CdMgTe2 (P4/mmm) by LDA (remark: without LO-TO splitting) => highest Γ-point phonon frequency 165 cm^-1
CaCdGa3 (I-4m2) by PBEsol (remark: without LO-TO splitting) => highest Γ-point phonon frequency 249 cm^-1
N (C2221), at 1 GPa by r2SCAN+D3(BJ) (remark: without LO-TO splitting) => highest Γ-point phonon frequency 2417 cm^-1 [experimental value: N2 (Pa-3) at ambient pressure: highest zone-centre phonon = 2328 cm⁻¹ (Raman)]
CaSr3S4 (P4/mmm) by r2SCAN (remark: without LO-TO splitting) => highest Γ-point phonon frequency 283 cm^-1
W3Te4 (P6_3/m) by r2SCAN (remark: without LO-TO splitting) => highest Γ-point phonon frequency 206 cm^-1
BaIn4Ge2Si (P4/mmm) by PBEsol (remark: without LO-TO splitting) => highest Γ-point phonon frequency 221 cm^-1
ZrTiS6 (Pm) by HSE06+D3(BJ) (remark: without LO-TO splitting) => highest Γ-point phonon frequency 592 cm^-1
Cd5Hg3S8 (P3m1), -3% biaxial strain in (0001), no Poisson relaxation by Stillinger-Weber (force field) (remark: without LO-TO splitting) => highest Γ-point phonon frequency 399 cm^-1
In3Ga2Al2As7 (R3m), using the In3Ga2Al2Sb7 cell parameters by r2SCAN (remark: without LO-TO splitting) => highest Γ-point phonon frequency 292 cm^-1
Cs2ScCl5 (P4/mmm) by PET-OMat-S (machine-learned potential) (remark: without LO-TO splitting) => highest Γ-point phonon frequency 298 cm^-1
8H-SiC, 5 GPa by PBEsol (remark: without LO-TO splitting) => highest Γ-point phonon frequency 963 cm^-1 [experimental value: SiC (3-layer polytype, F-43m) at ambient pressure: highest zone-centre phonon = 795 cm⁻¹ (Raman)]
Pt3Au2 (R-3m), [11-20]–[0001] shear strain: +4.5% by r2SCAN (remark: without LO-TO splitting) => highest Γ-point phonon frequency 168 cm^-1